Calculated properties

With M06-SX, we obtain for monoclinic PbGe2Se3 [P21/m, monoclinic] (in the unit cell of PbSn2Se3) a calculated band gap of 0.66 eV.
With evGW0@r²SCAN, we obtain for trigonal TiAs2O6F2 [P-3m1, trigonal] a calculated band gap of 5.39 eV.
With B3LYP, we obtain for cubic Sn3P4 [P-43m, cubic] a calculated band gap of 1.61 eV.
Calculations on triclinic C16H10ZnN4O2 [P-1, triclinic] (uniaxial strain ∥ [100]: +1.2%) with RS-DDH yield a calculated band gap of 4.61 eV.
Calculations on orthorhombic InWN3 [Pmc21, orthorhombic] with r²SCANh yield a calculated band gap of 1.70 eV.
With HSE06, we obtain for rhombohedral H4MnAs3NS6 [R3, rhombohedral] (+2.25% equibiaxial strain in (0001), other strain components zero) a calculated band gap of 3.10 eV. When unstrained H4MnAs3NS6 (R3) is measured, the band gap is 2.08 eV (optical absorption edge).
Calculations on trigonal Mo4TiSSe9 [P3m1, trigonal] with LDA yield a calculated band gap of 0.00 eV.
Calculations on hexagonal InAl3S4 [P63mc, hexagonal] with HSE06+D3(BJ) yield a calculated band gap of 2.08 eV.
Calculations on monoclinic WTi2O6 [C2, monoclinic] with PBEsol+DMFT yield a calculated band gap of 0.00 eV.
Calculations on orthorhombic CrTiBr5 [Immm, orthorhombic] with PBEsol yield a calculated band gap of 0.00 eV.
With HSE12s+SOC, we obtain for MgScIr4 [F-43m] (+0.5% uniaxial strain along [111]) a calculated band gap of 0.00 eV.
Calculations on tetragonal ScCoGa5 [P4/mmm, tetragonal] with r²SCAN+rVV10 yield a calculated band gap of 0.00 eV.
With HSE06, we obtain for YCuF6 [R-3] (remark: doubtful: it relaxed to a cell whose proportions differ from the given one's by over 8%) a calculated band gap of 3.93 eV.
Calculations on triclinic C18H12F4 [P-1, triclinic] (uniaxial ε_[010] = +2%, ε_⊥ = 0) with HSE06+D3 yield a calculated band gap of 2.32 eV.
Calculations on monoclinic NbMoW4CN5 [Pm, monoclinic] with HSEsol yield a calculated band gap of 0.00 eV.
Calculations on trigonal Zr3PtS6Se2 [P3m1, trigonal] with rev-vdW-DF2 yield a calculated band gap of 0.28 eV.